{"compound": "wurtzite CuI", "system": "+1.6% uniaxial deformation along [0001], cell otherwise fixed", "method": "PBE", "remark": "without LO-TO splitting", "highest-frequency Γ mode without LO–TO splitting [cm^-1]": 128, "measured": "unstrained CuI (F-43m): highest zone-centre phonon 133 cm⁻¹ (single crystal, 80 K, Raman)"}
{"compound": "Cd2SeTe", "space_group": "R3m", "method": "PET-OMAD-S (machine-learned potential)", "remark": "without LO-TO splitting", "highest-frequency Γ mode without LO–TO splitting [cm^-1]": 173}